Computed values

crystal, symmetry, case, method, remark, result, lab value
ordered In0.5Ga0.5Se, "I222, orthorhombic", -, DFT (PBE), -, density 5.319 g/cm³; mean distance to the nearest neighbour 2.699 Å; lattice constant a 6.618 Å; lattice constant b 7.994 Å; lattice constant c 8.083 Å; mean distance from the Se site to its 2 nearest neighbours 2.554 Å, -
Al2GaN3, "P-3m1, trigonal", biaxially strained by +1.2% in the (10-10) plane, GW (G₀W₀@PBEsol), -, computed smallest direct gap 5.272 eV, "Al2GaN3 (alloy, P63mc): band gap 4.87 eV (film, optical transmittance and reflectance)"
Co2MoVSi2, "Pmn21, orthorhombic", biaxially strained by +0.75% in the (001) plane, DFT (PBEsol), -, longest distance from V to its first shell of neighbours 3.203 Å; strain normal to the (001) plane -0.574 %, -
Ti2FeMnO6, "R3, rhombohedral", P = 4.5 GPa, DFT (PBEsol), -, lattice constant a 4.996 Å; lattice constant c 13.72 Å; density 5.081 g/cm³; mean distance to the nearest neighbour 1.913 Å; shortest distance from Fe to its first shell of neighbours 2.002 Å; longest distance from Fe to its first shell of neighbours 2.111 Å, -
copper tungstate, "P-1, triclinic", +0.5% uniaxial strain parallel to [010], DFT (PBE), -, "largest spin moment on one atom 0.610 μB; energy relative to the unstrained cell 0.106 meV/atom; uniaxial stress, positive in tension 0.689 GPa", unstrained CuWO4 (P-1): ordered moment 0.67 μB (for Cu)
GeSb2Se4, -, 2D sheet, HSE06 hybrid DFT, doubtful, ionization energy 5.9 eV, -
ordered In0.625Al0.375N, "C2/m, monoclinic", "C2/m ordering, 50% unlike pairs", vdW-DF2, doubtful: it includes the strain energy of another functional's geometry, energy of formation -0.1 eV/atom, -
La2ScAlO6, P4/mmm, -, MACE-MPA-0 (machine-learned potential), -, lowest optical phonon at the zone centre (negative if imaginary) -94.86 cm⁻¹, -